Computed values

CuC2N3 [Cmcm], +2% biaxial strain in the (010) plane | rVV10 (remark: doubtful: it relaxed to a cell whose proportions differ from the given one's by over 8%) | calculated minimum vertical band gap: 2.217 eV
SrBrI [P4/nmm] | GW (G₀W₀@HSE06) | calculated minimum vertical band gap: 6.005 eV; vs measured: SrBrI (Pnma): optical gap 5.7 eV (78 K)